Computed values

When orthorhombic Ru2PS (#25) is calculated with DFT-PBEsol, the DOS near EF (about ±0.2 eV) is 0.575 states/eV per atom and the average Fermi velocity is 3.310 10⁵ m/s.

When orthorhombic GeTaCSn (#25) is calculated with DFT-PBE, the DOS near EF (about ±0.2 eV) is 0.565 states/eV per atom and the average Fermi velocity is 4.637 10⁵ m/s.

We ran r2SCAN+rVV10 on Sn3TeSe5 (P3m1) (on the lattice of Pt3TeSe5) (remark: doubtful: it relaxed to a cell whose proportions differ from the given one's by over 8%) and found that its DOS near EF (about ±0.2 eV) is 0.193 states/eV per atom.

When C11b CuHf2 (uniaxial strain ε = +2.4% along [001]) is calculated with DFT-r2SCAN, the DOS near EF (about ±0.2 eV) is 0.449 states/eV per atom, the average Fermi velocity is 4.129 10⁵ m/s, the strain-induced change in total energy is 3.768 meV atom⁻¹ and the σ (uniaxial, tension positive) is 2.608 GPa.

We ran PW91 on rhombohedral V2CSi (#166) (+1.5% equibiaxial strain in (0001)) (remark: doubtful: the average over energy may be far from the value at the Fermi level itself, and can even change the other way) and found that its DOS near EF (about ±0.2 eV) is 1.025 states/eV per atom.

We ran DFT-PBEsol on SrNbO3 (Imma) and found that its DOS near EF (about ±0.2 eV) is 0.268 states/eV per atom.

When hexagonal ReNbS2Se2 (#187) (-3% equibiaxial strain in (0001)) is calculated with optB88-vdW, the DOS near EF (about ±0.2 eV) is 0.876 states/eV per atom, the strain-induced change in total energy is 26.32 meV atom⁻¹ and the half-trace of the in-plane stress tensor (compression negative) is -6.701 GPa.

We ran DFT-PBE on tetragonal SnCdSTe (#123) (constrained to the PbSnSTe lattice) and found that its DOS near EF (about ±0.2 eV) is 0.211 states/eV per atom and its average Fermi velocity is 6.469 10⁵ m/s.

When trigonal NbMnAs2 (#164) (-1% equibiaxial strain in (0001)) is calculated with DFT-r2SCAN, the DOS near EF (about ±0.2 eV) is 0.654 states/eV per atom, the average Fermi velocity is 3.498 10⁵ m/s, the spin polarization P close to the Fermi level is -30.91 % and the maximum local spin moment is 2.943 μ_B.

When rhombohedral WTiN2 (#166) (P = 1.5 GPa) is calculated with DFT-PBEsol, the DOS near EF (about ±0.2 eV) is 0.513 states/eV per atom and the average Fermi velocity is 6.150 10⁵ m/s.

We ran DFT-r2SCAN on fcc Au and found that its DOS near EF (about ±0.2 eV) is 0.271 states/eV per atom, its average Fermi velocity is 14.23 10⁵ m/s, its arithmetic mean of the Voigt and Reuss shear moduli is 18.48 GPa, its Young's modulus (Voigt–Reuss–Hill average) is 53.32 GPa, its C11 is 170.7 GPa and its C12 is 148.8 GPa. Measurements on Au (Fm-3m) find a shear modulus of 27 GPa, a Young's modulus of 82.7 GPa (fcc), a C11 of 186 GPa (fcc, single crystal, 298 K) and a C12 of 157 GPa (fcc).

When monoclinic NiIrGeSi (#6) is calculated with DFT-PBE, the DOS near EF (about ±0.2 eV) is 0.177 states/eV per atom.